Simulation summary

Within r2SCAN with independent particles and G0W0's gap, at long wavelengths, thortveitite-type Ca2As2O7 (C2/m) is found to have a long-wave birefringence by independent particles of 0.016 and a long-wave refractive index by independent particles of 1.63. Ba$_3$MgTe$_2$F$_4$ (I-4m2, #119) was studied in r2SCAN with independent particles and HSE06's gap, at long wavelengths, where its long-wave birefringence by independent particles equals 0.050 and its long-wave refractive index by independent particles equals 2.02. Within r2SCAN+rVV10 with independent particles and HSE06's gap, at long wavelengths, NbOBrCl (C2) is found to have a long-wave birefringence by independent particles of 0.462 and a long-wave refractive index by independent particles of 2.33. wolframite-type indium niobate was studied in r2SCAN with independent particles and G0W0's gap, at long wavelengths, where its long-wave birefringence by independent particles equals 0.082 and its long-wave refractive index by independent particles equals 2.12. AgSiAs (R3m, #160) was studied in r2SCAN with independent particles and r2SCAN's gap, at long wavelengths, where its long-wave birefringence by independent particles equals 0.008 and its long-wave refractive index by independent particles equals 3.41. Within r2SCAN+rVV10 with independent particles and HSE06's gap, at long wavelengths, K$_3$TaSe$_4$ (I-43m, #217) is found to have a long-wave birefringence by independent particles of 0.000 and a long-wave refractive index by independent particles of 2.16. NaCa$_2$BiH$_2$ (Cmcm, #63) was studied in r2SCAN with independent particles and r2SCAN's gap, at long wavelengths, where its long-wave birefringence by independent particles equals 0.157 and its long-wave refractive index by independent particles equals 2.74. Ag$_3$I$_2$Cl (Imm2, #44) was studied in r2SCAN+rVV10 with independent particles and HSE06's gap, at long wavelengths, where its long-wave birefringence by independent particles equals 0.041 and its long-wave refractive index by independent particles equals 2.09. Within r2SCAN+rVV10 with independent particles and HSE06's gap, at long wavelengths, AuSiP (R3m, #160) is found to have a long-wave birefringence by independent particles of 0.076 and a long-wave refractive index by independent particles of 3.46. TiSnO$_4$ (Cmmm, #65) was studied in r2SCAN with independent particles and G0W0's gap, at long wavelengths, where its long-wave birefringence by independent particles equals 0.186 and its long-wave refractive index by independent particles equals 2.14. KSn2I5 (I4/mcm) was studied in r2SCAN+rVV10 with independent particles and HSE06's gap, at long wavelengths, where its long-wave birefringence by independent particles equals 0.112 and its long-wave refractive index by independent particles equals 2.52. Within r2SCAN+rVV10 with independent particles and HSE06's gap, at long wavelengths, Rb₂RhCl₄F (P4/mmm) is found to have a long-wave birefringence by independent particles of 0.165 and a long-wave refractive index by independent particles of 1.74. Within r2SCAN with independent particles and HSE06's gap, at long wavelengths, Sb2O3 (Fd-3m) is found to have a long-wave birefringence by independent particles of 0.000 and a long-wave refractive index by independent particles of 2.06. Experimentally, it has a refractive index of 2.087 (at 589 nm). Experimentally, Sb2O3 (valentinite, Pccn) has a size of the birefringence of 0.17 (single crystal). Within r2SCAN with independent particles and HSE06's gap, at long wavelengths, double perovskite Sr$_2$ZnMoO$_6$ (I4/m, #87) is found to have a long-wave birefringence by independent particles of 0.003 and a long-wave refractive index by independent particles of 2.21. Mg$_2$HgTe$_3$ (P3m1, #156) was studied in r2SCAN+rVV10 with independent particles and r2SCAN+rVV10's gap, at long wavelengths, where its long-wave birefringence by independent particles equals 0.122 and its long-wave refractive index by independent particles equals 2.72. Within r2SCAN with independent particles and HSE06's gap, at long wavelengths, ScSBr (P4$_2$/mmc, #131) is found to have a long-wave birefringence by independent particles of 0.113 and a long-wave refractive index by independent particles of 2.29. LiBeP (P4/nmm, #129) was studied in r2SCAN+rVV10 with independent particles and HSE06's gap, at long wavelengths, where its long-wave birefringence by independent particles equals 0.122 and its long-wave refractive index by independent particles equals 2.81. LiMoSbO6 (Pbcn) was studied in r2SCAN with independent particles and HSE06's gap, at long wavelengths, where its long-wave birefringence by independent particles equals 0.176 and its long-wave refractive index by independent particles equals 2.28. Within r2SCAN+rVV10 with independent particles and HSE06's gap, at long wavelengths, gallium antimonate (Cmmm, #65) is found to have a long-wave birefringence by independent particles of 0.091 and a long-wave refractive index by independent particles of 1.94. Ruddlesden-Popper Ba2SnO4 (I4/mmm) was studied in r2SCAN+rVV10 with independent particles and HSE06's gap, at long wavelengths, where its long-wave birefringence by independent particles equals 0.040 and its long-wave refractive index by independent particles equals 1.95. CsAu$_3$Te$_2$ (P-3m1, #164) was studied in r2SCAN+rVV10 with independent particles and HSE06's gap, at long wavelengths, where its long-wave birefringence by independent particles equals 0.060 and its long-wave refractive index by independent particles equals 2.67. Within r2SCAN+rVV10 with independent particles and r2SCAN+rVV10's gap, at long wavelengths, KSrAs (P4/nmm) is found to have a long-wave birefringence by independent particles of 0.073 and a long-wave refractive index by independent particles of 2.44. Hg$_6$(PF$_6$)Te$_4$F$_3$ (P1, #1) was studied in r2SCAN with independent particles and HSE06's gap, at long wavelengths, where its long-wave birefringence by independent particles equals 0.130 and its long-wave refractive index by independent particles equals 2.00. BaGeN$_2$ (Cmce, #64) was studied in r2SCAN with independent particles and HSE06's gap, at long wavelengths, where its long-wave birefringence by independent particles equals 0.019 and its long-wave refractive index by independent particles equals 2.25.